{"compound": "palladium disulfide", "space_group": "Pbca, #61", "system": "(001) biaxial strain, ε = -2.4%", "experimental value": "unstrained PdS2 (Pbca): volume = 18.99 Å³/atom (diffraction)", "method": "PBE+D3(BJ)", "atomic volume [Å^3/atom]": 18.2}
{"compound": "Er₂MnSi₂", "space_group": "C2/m, #12", "method": "GGA-PBE", "unit cell dimension a [Å]": 10.57, "b-axis length [Å]": 4.143, "c lattice constant [Å]": 9.923, "β (conventional cell) [degrees]": 118.3}
{"compound": "HfZrTi₂S₈", "space_group": "C2/m, #12", "method": "PET-OMAD-S (machine-learned potential)", "remark": "without LO-TO splitting", "maximum zone-center phonon frequency (no LO-TO splitting) [cm⁻¹]": 348}
{"compound": "SnPtS4", "space_group": "P3m1", "method": "optB88-vdW", "effective mass of electrons [mₑ]": 0.55}
{"compound": "Ge₂SbS₂I₃", "space_group": "Cmcm, #63", "system": "at 1 GPa", "method": "rev-vdW-DF2", "atomic volume [Å^3/atom]": 27.0}
{"compound": "Co₇Cu₃", "space_group": "Amm2, #38", "system": "uniaxial strain ∥ [010]: +1%", "method": "GGA-PBEsol", "longest Co–neighbour distance in the first coordination sphere [Å]": 2.558, "mean ε_trans [%]": -0.292}
{"compound": "HfTiOs2As2", "space_group": "Amm2", "system": "+1% biaxial strain in the (100) plane, other dimensions held", "method": "LDA", "E_strain [meV atom⁻¹]": 5.086, "mean in-plane normal stress in the tension-positive convention [GPa]": 5.363}
{"compound": "GaSbS₃", "system": "two-dimensional crystal", "method": "revTPSS", "valence band maximum below the vacuum level [eV]": 5.96}
{"compound": "ordered GaSb₀.₂₅As₀.₇₅", "space_group": "P-43m, #215", "experimental value": "GaSb0.25As0.75 (alloy, F-43m): band gap = 1.08 eV (film, 300 K, photoemission)", "method": "GGA-PBEsol", "computed E_gap [eV]": 0.00}
{"compound": "KBe₂BO₃F₂", "space_group": "R32, #155", "experimental value": "optical gap = 8.43 eV (UV absorption edge)", "method": "HSE06@PBE", "computed Eg^dir [eV]": 8.034}
{"compound": "1T-tin diselenide", "space_group": "P-3m1, #164", "experimental value": "density = 6.01 g/cm³ (trigonal), a = 3.81, c = 6.133 Å (hexagonal layered, powder X-ray diffraction)", "method": "PBE+D3(BJ)", "volumetric mass density [g cm⁻³]": 5.984, "average nearest-neighbor distance ⟨dNN⟩ [Å]": 2.731, "unit cell dimension a [Å]": 3.841, "c lattice constant [Å]": 6.008, "⟨d⟩ from the Sn site to its 6 NNs [Å]": 2.731}
{"compound": "Al₂Se₂Te", "space_group": "R3m, #160", "method": "LDA", "atomic volume [Å^3/atom]": 22.6}
{"compound": "Sb2Ga3P5", "space_group": "R3m", "method": "GGA-PBE", "computed E_gap [eV]": 0.00}
{"compound": "Ca2SiCO6", "space_group": "R32", "method": "GGA-PBEsol", "effective mass of electrons [mₑ]": 0.70}
{"compound": "ordered CdSe₀.₅Te₀.₅", "space_group": "P-4m2, #115", "method": "GGA-PBEsol", "unit cell dimension a [Å]": 4.456, "c lattice constant [Å]": 6.273, "volumetric mass density [g cm⁻³]": 5.750, "average nearest-neighbor distance ⟨dNN⟩ [Å]": 2.695, "shortest interatomic distance involving Cd [Å]": 2.664}
{"compound": "HfZr2O6", "space_group": "C2", "system": "-2% uniaxial strain along [001]", "method": "GGA-PBE", "atomic volume [Å^3/atom]": 25.2}
{"compound": "WO3", "space_group": "Pm-3m", "system": "+2% uniaxial strain along [001]", "experimental value": "unstrained WO3 (P21/c): volume = 13.22 Å³/atom (diffraction)", "method": "rev-vdW-DF2", "atomic volume [Å^3/atom]": 14.0}
{"compound": "Cu₄OS", "space_group": "P-43m, #215", "method": "PBE+U", "reciprocal of the direction-averaged inverse hole effective mass [mₑ]": 0.637}
{"compound": "AgCu₃O₂", "space_group": "Cmce, #64", "system": "(001) biaxial strain, ε = -1%", "method": "GGA-PBE", "computed E_gap [eV]": 0.49}
{"compound": "NbW₂Mo", "space_group": "P4mm, #99", "method": "PET-OMat-S (machine-learned potential)", "remark": "without LO-TO splitting", "maximum zone-center phonon frequency (no LO-TO splitting) [cm⁻¹]": 251}
{"compound": "YIn2N3", "space_group": "C2/c", "system": "-3% biaxial strain in the (001) plane", "method": "r²SCAN", "unit cell dimension a [Å]": 5.573, "b-axis length [Å]": 9.826, "c lattice constant [Å]": 5.878, "volumetric mass density [g cm⁻³]": 7.814, "average nearest-neighbor distance ⟨dNN⟩ [Å]": 2.294, "min. Y–1NN distance [Å]": 2.339}
{"compound": "HfPtSSe₃", "system": "two-dimensional crystal, isotropic in-plane strain of +3%", "method": "GGA-PBEsol", "E_strain [meV atom⁻¹]": 16.64, "average in-plane stress (tensile positive) [N/m]": 2.335}
{"compound": "ordered Zr₀.₂₅Ti₀.₇₅Si", "space_group": "Pm, #6", "system": "(001) biaxial strain, ε = +2.4%", "method": "LDA", "density of states within about 0.2 eV of the Fermi energy [states/eV per atom]": 0.320}
{"compound": "Cd₂HgZn₃S₆", "space_group": "P3m1, #156", "method": "MACE-MPA-0+D3(BJ) (machine-learned potential)", "G_VRH [GPa]": 19.29, "modulus of elasticity (Hill average) [GPa]": 52.62, "elastic stiffness constant C11 [GPa]": 90.28, "elastic stiffness constant C12 [GPa]": 52.32, "elastic stiffness constant C13 [GPa]": 45.12, "elastic stiffness constant C33 [GPa]": 118.2}